Calculated properties

DFT-PBEsol gives GaY₆Te₅ in C2/m a Debye temperature from elastic constants of 256.9 K.

optB88-vdW gives a neutral Hf vacancy (site 2 of 2) in YSc2Hf3N6 in C2/m (36-atom cell, from the pure elements) (remark: doubtful: it includes the strain energy of another functional's geometry) an E_form of 3.93 eV.

DFT-PBEsol predicts that the (110) surface of Nb5Ir4Pd in P4/mmm (8.0 Å film) has a calculated VBM–CBM gap of 0.00 eV.

TASK gives a neutral Y vacancy defect (site 1 of 2) in Y₂H₂BrI₃ in P3m1 (32-atom cell) (remark: doubtful: the moment doesn't fit the electron count, so bands are partly filled on this k-mesh) a net magnetic moment of the simulation cell (spin only) of 2.535 μ_B and a largest on-site spin moment of 0.204 μ_B.

MEAM (force field) predicts that a (0001)-oriented Pd₃V surface in P6₃/mmc (4.4 Å film) has a surface energy per unit area of 1.76 J m⁻².

HSE06+D3(BJ) predicts that Bi substituting for Se (site 2 of 3) in Hf2Se3Te in Pm (1 in 12) has a calculated gap between the highest occupied and lowest unoccupied levels of 0.000 eV.

DFT-PBEsol gives PtErSb in F4̄3m a unit-cell parameter a of 6.521 Å.

DFT (LDA) gives a neutral Te vacancy defect (6-fold site) in TeAs₂ in P3̄m1 (63-atom cell, Te-rich) (remark: doubtful) an E_form of 1.76 eV.

DFT-PBEsol predicts that a (110)-oriented Ir₅TiSc₄ surface in P4/mmm (8.7 Å film) has a surface energy per unit area of 2.09 J m⁻².

DFT (LDA) predicts that ZrBrCl in P2₁/m has a calculated minimum direct energy gap of 0.289 eV.

DFT-HSE06 predicts that TaTi₂ZrN in P4/mmm (remark: doubtful: the cell and its end members may not have kept one structure) has a mixing energy relative to Ti₃TaN and Zr₃TaN in the Pm3̄m structure of 22.60 meV per atom.

DFT-PBEsol gives a neutral native Y interstitial in Au₄Pd₃Y in C2/m (32-atom cell) (remark: doubtful: a label or description may not fit the structure that was computed) a mean density of states in a window of roughly ±0.4 eV centred on EF of 0.398 states/eV per atom.

DFT-r2SCAN predicts that a neutral Se vacancy defect (site 2 of 2) in Sc₆SiAs₂Se₃ in C2/m (36-atom cell) has a mean density of states in a window of roughly ±0.4 eV centred on EF of 0.350 states/eV per atom.

DFT-r2SCAN gives In₂RbCsAs₂O in Cm a mean atomic volume of 29.1 Å³/atom.

DFT-PBEsol predicts that Heusler TiFe2Sn in Fm-3m has an optical reflectivity at a wavelength of 589 nm of 53.71 % and an index of refraction at 193 nm of 1.765.

vdW-DF gives a (100)-cut slab of BiSnIn (about 9 Å thick, with Tl for the outermost In) a calculated VBM–CBM gap of 0.00 eV.

DFT-PBEsol predicts that BaCa3Pd in P63/mmc (remark: without LO-TO splitting) has a maximum zone-center phonon frequency (no LO-TO splitting) of 190 cm-1.

DFT-PBEsol gives TaAlO₄ in P2/c a G_VRH of 105.8 GPa, a Young's modulus (Voigt–Reuss–Hill average) of 273.8 GPa, a νH of 0.294, a polycrystalline P-wave velocity of 6.961 km s⁻¹, a polycrystalline shear wave velocity of 3.762 km s⁻¹ and a Debye temperature from elastic constants of 578.9 K.

SevenNet-l3i5 (machine-learned potential) gives ordered Cs₀.₅K₀.₅InF₃ in R3 a ΔEf of -2.56 eV/atom.

DFT (LDA) predicts that Rh substituting for Fe in FeCo2Ga in Fm-3m (1 in 8) has a mean density of states in a window of roughly ±0.4 eV centred on EF of 0.750 states/eV per atom, a spin polarization around the Fermi energy of -33.89 %, a net magnetic moment of the simulation cell (spin only) of 36.93 μ_B and a largest on-site spin moment of 2.636 μ_B.

DFT-PBEsol predicts that InNiGe in F-43m (remark: without LO-TO splitting) has a maximum zone-center phonon frequency (no LO-TO splitting) of 197 cm-1.

DFT-HSE06 predicts that a (0001)-oriented Al₂Ga₂Co₃ surface in R3̄m (12.8 Å film) has a mean density of states in a window of roughly ±0.2 eV centred on EF of 0.574 states/eV per atom.

HISS predicts that a (112̄0)-oriented CdBaOS surface in P6₃mc (10.4 Å film) has an E_vac − E_CBM of 1.96 eV.

DFT-PBEsol gives CuSbSe in P2₁3 a ΔEf of -0.10 eV/atom.

r2SCAN+SOC predicts that the (10-10) surface of Co2AuCuSn4 in P-3m1 (10.5 Å film) (remark: doubtful: it includes the strain energy of another functional's geometry) has a surface energy per unit area of 1.09 J m⁻².

BLYP predicts that kyanite (Al₂SiO₅) in P1̄ (remark: doubtful: it includes the strain energy of another functional's geometry) has a ΔEf of -3.01 eV/atom. When Al2SiO5 (P-1) is measured, the formation enthalpy is -2591.7 kJ/mol (kyanite, 298.15 K).

r2SCAN+rVV10 gives the (10-11) surface of HfNiSi in R-3m (10.5 Å film) a surface energy per unit area of 2.32 J m⁻².

vdW-DF-C09 predicts that Mg substituting for Hf in rock-salt HfN in Fm-3m (1 in 27) (remark: doubtful: it includes the strain energy of another functional's geometry) has a substitution energy of 1.08 eV.

HISS predicts that SnGeSi₁₀ in P3m1 has a calculated largest Eg near the Fermi energy of 0.644 eV and a calculated gap between the highest occupied and lowest unoccupied levels of 0.644 eV.

DFT-PBEsol gives a (001)-oriented NaCl-type NpN surface (14.4 Å film) a work function Φ of 2.53 eV.

r2SCAN+D3(BJ) predicts that V₂Pd₃S₈ in P3̄m1 has an electron band mass of 0.88 m_e.

RS-DDH gives NaCl-type SrS a calculated VBM–CBM gap of 4.07 eV. Measurements on SrS (Fm-3m) find a band gap of 4.1 eV.